r2SCAN+U predicts that Zn2Fe3(SeO4)6 (P-1) has an average volume per atom of 16.2 Å^3/atom.

PBEsol predicts that the (210) surface of Ti16Ru15Sb (Fm-3m) has a surface energy γ of 2.80 J/m².

r2SCAN+rVV10 predicts that Pd3BaO7 (R-3) has a G of 33 GPa and an elastic modulus (E) of 87 GPa.

PBEsol predicts that AcSi2 (P6/mmm) has a K0 of 77 GPa.

r2SCAN predicts that TiO2 (I4/m) has a volumetric mass density of 3.85 g/cm3, an E_compound − E_competing phases of 48 meV per atom and a cohesive energy per atom of 6.73 eV atom⁻¹. Experiment gives TiO2 (orthorhombic) a density of 4170 kg/m³ (293 K). Experiment gives TiO2 (phase not stated) a cohesive energy of 6.45 eV per atom (heats of formation).

r2SCAN gives B14O (R3m) a formation energy per atom of -0.13 eV atom⁻¹.

the study of adsorption in HSE06+D4 (starting from r2SCAN's structures) gives the (021) face of C49 ZrSi2 a H adsorption energy (HSE06+D4) of -0.73 eV, a N adsorption energy (HSE06+D4) of -1.18 eV and a hydrogen adsorption energy minus nitrogen adsorption energy using HSE06 with the D4 dispersion correction of 0.45 eV.

r2SCAN gives Sc3MgC2 (P63/mmc) a K0 of 69 GPa.

PET-MAD predicts that Zr3O3N2 (P-1) (temperature: 1200) has a difference between the highest and lowest coefficients of linear thermal expansion along the lattice axes over 300–1200 K, from molecular dynamics with a universal machine-learning interatomic potential of 5.5 ppm/°C.

r2SCAN+rVV10 predicts that Ca3SiBr2 (I4/mmm) has an average volume per atom of 27.9 Å^3/atom.

r2SCAN+rVV10 gives the (010) face of Ti2GeSe (Pmma) a surface energy γ of 1.62 J/m².

r2SCAN predicts that the (001) face of BiSr4Se2I (I4/mmm) has a surface energy γ of 0.33 J/m².

r2SCAN predicts that CoWSi (Ama2) has an average volume per atom of 12.0 Å^3/atom.

r2SCAN gives IrW2Ta (P4/nmm) a formation energy per atom of -0.21 eV atom⁻¹.

r2SCAN+rVV10 predicts that K2PbO6H6 (R-3) has a volumetric mass density of 4.04 g/cm3, an E_compound − E_competing phases of -28 meV per atom and a cohesive energy per atom of 3.71 eV atom⁻¹.

r2SCAN predicts that ZnB4O7 (Cmcm) has a calculated band-gap energy of 6.36 eV.

Boltzmann equation in PET-MAD, on a structure that the potential relaxed and DFT didn't gives AlVFe2 (P4/mmm) (temperature: 300) a mean phonon thermal conductivity κph at 300 K from the Peierls-Boltzmann equation with a learned interatomic potential of 52.37 W/m-K, a highest principal lattice thermal conductivity at 300 K from the Peierls–Boltzmann equation with a machine-learned force field of 52.98 W/m-K, a smallest principal value of the MLIP-based BTE lattice thermal conductivity tensor at 300 K of 51.15 W/m-K, a ratio of largest to smallest principal lattice thermal conductivity at 300 K from the phonon Boltzmann equation with a machine-learnt potential of 1.04, a κL,avg (300 K, isotopically pure, BTE, MLIP) of 55.11 W/m-K and an average phonon broadening relative to mode frequency at 300 K from the BTE with a machine-learning force field of 0.20 %. When AlVFe2 (Fm-3m) is measured, the thermal conductivity is 26 W/(m K) (polycrystal, 300 K, less the electrons' part, laser flash and 3-omega).

r2SCAN+rVV10 predicts that the (10-1) face of GaRu2P (P21) has a work function Φ of 5.02 eV.

r2SCAN predicts that Ruddlesden-Popper Ti3Ca4O10 has a G of 88 GPa and an elastic modulus (E) of 223 GPa.

r2SCAN predicts that V_{N}^{×} in Nb3Zr16N19 (R-3) (nitrogen chemical potential at its upper limit) has a defect formation enthalpy ΔHf of 0.94 eV.

learned potential, on a structure that it relaxed and DFT didn't gives the (001) surface of LuZrN2 (Pmma) (slab: large) a ΔE_H* (MLFF energy and relaxation, not DFT-relaxed) of 0.22 eV.

r2SCAN gives the (110) surface of Li4MgZn3N4 (P-43m) an ionization energy of 3.98 eV.

HSE06 predicts that Sn7Mn2Cd7Ag16Te24S6I2 (Cm) has a calculated band-gap energy of 0.54 eV.

HSE06 gives RuAl2 (P6222) a calculated minimum vertical gap between the valence and conduction bands of 1.37 eV and a calculated fundamental gap including spin–orbit effects of 0.62 eV. Experiment gives RuAl2 (Fddd) a band gap of 0.3 eV (polycrystal, 95% dense, Arrhenius fit of resistivity above 500 K).